First-principles data

* BaCa3Se4 (P4/mmm), at 4 GPa: r2SCAN calculated band gap 2.19 eV
* hexagonal strontium nitride chloride (P6$_3$/mmc), same cell size and shape as Ca$_2$NCl: PBEsol calculated band gap 1.45 eV
* orthorhombic Ga$_5$P$_4$Sb (Imm2): HSE06 calculated band gap 1.36 eV
* orthorhombic distrontium stannate (Cmce): HSE06 calculated band gap 4.67 eV [measured: optical gap = 4.6 eV (roughly, at an unstated temperature, by optical absorption)]
* yellow mercury diiodide (Cmc2$_1$), under 2 GPa: DD-PBE0 calculated band gap 2.55 eV [measured: HgI2 (β, Cmc21) at ambient pressure: band gap = 2.39 eV]
* orthorhombic intermetallic TaMoAu$_2$ (Cmmm), same cell size and shape as TaMoIr$_2$: HSE06 calculated band gap 0.00 eV
* hexagonal dinickel germanide (P6$_3$/mmc), -0.5% isotropic strain within the (11$\bar{2}$0) plane: HSE06 calculated band gap 0.00 eV
* Rb2NaLiSe2 (P-4m2): DD-r2SCANH calculated band gap 4.22 eV
* Sr2Ru4Si2AsP (Amm2), -1% uniaxial strain along [010]: PBEsol calculated band gap 0.00 eV
* orthorhombic ZnCu$_2$SiSe$_2$Te$_2$ (Fmm2), uniaxial [001] strain of -2%: HSE06 calculated band gap 1.01 eV
* orthorhombic intermetallic WCuIrRh (F222): HSE06 calculated band gap 0.00 eV
* rhombohedral Ga$_2$InBAs$_4$ (R3m): PBEsol calculated band gap 0.00 eV
* rhombohedral intermetallic LaPt$_4$Al$_3$ (R$\bar{3}$m), +2.25% isotropic strain within the (11$\bar{2}$0) plane: optB88-vdW calculated band gap 0.00 eV
* RbMg4P2As (P4/mmm): PBEsol calculated band gap 1.03 eV
* orthorhombic Cd$_4$S$_3$Te (Cmmm): LDA calculated band gap 0.00 eV
* hexagonal titanium hafnium boride TiHf$_2$B$_6$ (P6/mmm): LDA calculated band gap 0.00 eV
* triclinic Zn$_6$S$_2$TeSe$_3$ (P1): HSE06 calculated band gap 2.45 eV
* Zn2SeTe (P3m1): HSE06 calculated band gap 1.56 eV [measured: ZnSe0.5Te0.5 (alloy, F-43m): band gap = 2.3 eV]
* cubic intermetallic Sc$_4$Fe$_3$Ru (Im$\bar{3}$m): PBEsol+DMFT calculated band gap 0.00 eV
* cubic cadmium(II) selenide (F$\bar{4}$3m), uniaxial [110] strain of -1.5%: r2SCAN calculated band gap 0.99 eV [measured: unstrained CdSe (sphalerite, F-43m): band gap = 1.7 eV (300 K, direct)]
* trigonal Ge$_5$Si$_2$C (P3m1), uniaxial [11$\bar{2}$0] strain of -0.75%: HISS calculated band gap 0.00 eV
* SnTe (Cmcm): HSE06+D3(BJ) calculated band gap 0.00 eV [measured: SnTe (NaCl type, Fm-3m): band gap = 0.18 eV (300 K)]
* In3Al2AsSb4 (R3m): HSE12 calculated band gap 0.54 eV
* tetragonal lithium scandium aluminum oxide Li$_2$ScAlO$_4$ (I$\bar{4}$2m): TASK calculated band gap 6.71 eV